formula & space group & system & measured & functional & mean atomic volume [Å3/atom] \\
\hline
GdPdCd$_4$ & Cmcm & - & - & PBE+U & 23 \\
AlB$_5$N$_5$P & Amm2 & - & - & GFN1-xTB (tight binding) & 11 \\
PbZrO$_3$ & Amm2 & - & volume 14.36 Å³/atom (diffraction) & MACE-MPA-0 (machine-learned potential) & 15 \\
PbSnCdSe$_3$ & I4mm & at 8 GPa & - & PET-MAD-S 1.6 (machine-learned potential) & 24 \\